Computed values

ordered Hf₀.₅Zr₁.₅SnN (P3m1)
functional: vdW-DF-cx
density of states within about 0.2 eV of the Fermi level: 0.420 states/eV per atom

K₂Pb₂Se₃ (C2/m)
functional: PBEsol
lowest optical phonon at the zone centre (negative if imaginary): 44.79 cm⁻¹
mean electronic relative permittivity: 7.001
long-wavelength refractive index (mean over directions): 2.646

TaVRu₂ (P4/mmm), in the ZrVRu₂ lattice
functional: PBEsol
remark: without LO-TO splitting
highest zone-center phonon: 206 cm⁻¹

GaAl₂Sb₃ (P3m1), P = 4 GPa
functional: PBEsol
remark: without LO-TO splitting
highest zone-center phonon: 347 cm⁻¹

ordered Cs₀.₅K₀.₅AgO₂ (C2), -1% equibiaxial strain in (001)
functional: r²SCAN+D3(BJ)
energy relative to the unstrained cell: 0.678 meV/atom
mean in-plane stress, positive in tension: -0.496 GPa

omega-Fe (P6/mmm)
functional: EAM (force field)
lowest optical phonon at the zone centre (negative if imaginary): -193.8 cm⁻¹

HfAuAl (F4̄3m)
functional: PBEsol
bulk modulus: 134 GPa

KCdF₂Br (P4/mmm)
functional: PET-MAD-S 1.6 (machine-learned potential)
elastic constant C44: 6.81 GPa
Poisson's ratio (Hill average): 0.334

Hf₃Rh₆Zn₂Ga (Immm)
functional: r2SCAN
lowest optical phonon at the zone centre (negative if imaginary): 88.70 cm⁻¹

NbRh3 (Pm-3m)
functional: PBEsol
volume: 14.2 Å³ per atom
experimental value: volume 14.34 Å³/atom (diffraction)

NaRb₂TlF₆ (R3̄), -0.75% equibiaxial strain in (0001)
functional: r2SCAN
energy relative to the unstrained cell: 0.381 meV/atom
mean in-plane stress, positive in tension: -0.499 GPa

InGaAl2Sb4 (Cm)
functional: r²SCAN+D3(BJ)
remark: doubtful: it includes the strain energy of another functional's geometry
formation energy: -0.21 eV per atom

K₂Li₄BiSb (Pmm2), uniaxially strained by -1.5% along [001]
functional: HSE06
longest distance from K to its first shell of neighbours: 3.867 Å
mean transverse strain: 0.421 %

Zn₃Sn₃SbP₅ (Cm)
functional: PBEsol
remark: doubtful: it relaxed to a cell whose proportions differ from the given one's by over 8%
volume: 23.6 Å³ per atom

FeSi-type RuGe, +1% [110] uniaxial strain, lateral dimensions fixed
functional: B3PW91
remark: doubtful
calculated band gap: 0.98 eV
experimental value: unstrained RuGe (B20 cubic, P213): band gap 0.15 eV (ceramic, electrical resistivity)

LaHS₂ (P2₁/m), uniaxially strained by -3% along [100]
functional: HISS
volume: 22.1 Å³ per atom

Al₂GaP₃Ge₃S₃ (P31m)
functional: PET-OMat-S+D3(BJ) (machine-learned potential)
bulk modulus: 37 GPa

ZrCu₂Ga (P4/mmm)
functional: PET-OMAD-S (machine-learned potential)
elastic constant C44: 60.52 GPa
Poisson's ratio (Hill average): 0.337
longitudinal speed of sound in a polycrystal: 4.986 km/s
transverse speed of sound in a polycrystal: 2.475 km/s
elastic Debye temperature: 334.5 K

RbNaCdO₂ (C2/m)
functional: AM05
volume: 18.8 Å³ per atom

VSTe (P3m1)
functional: rVV10
volume: 22.9 Å³ per atom

RaAuSF (P4/nmm), in the RaAgSF lattice
functional: PBEsol
calculated band gap: 0.28 eV

RbNa₂H₃ (Immm)
functional: r2SCAN
remark: without LO-TO splitting
highest zone-center phonon: 909 cm⁻¹

BaWAs3 (C2/m)
functional: r2SCAN
lattice constant a: 17.08 Å
lattice constant b: 4.595 Å
lattice constant c: 7.481 Å
density: 6.243 g/cm³
mean distance to the nearest neighbour: 2.603 Å
β of the conventional cell: 98.37 °

KIrS2 (R-3m)
functional: optB88-vdW
elastic Debye temperature: 325.2 K